Compound, Symmetry, Case, Theory, Remark, Result, observed
W₃MoS₅Te₃, Cm, "neutral W-on-Te antisite (W_Te) (site 3 of 3), 24-atom simulation cell", HSE06+D3(BJ), "doubtful: the moment doesn't fit the electron count, so bands are partly filled on this k-mesh", theoretical widest band gap in the vicinity of the Fermi level 0.301 eV; theoretical energy gap between occupied and unoccupied states 0.000 eV; total magnetic moment per cell 1.5 μB; maximum spin magnetic moment on a single atom 0.782 μB, -
epsilon-gallium selenide, -, "Bi at the Ga position (Bi_Ga) (site 1 of 2), 1 in every 16 substituted", MS1, -, theoretical widest band gap in the vicinity of the Fermi level 0.909 eV; theoretical energy gap between occupied and unoccupied states 0.909 eV, "undoped GaSe (layered bulk, P-6m2): band gap 2.1 eV (photoluminescence)"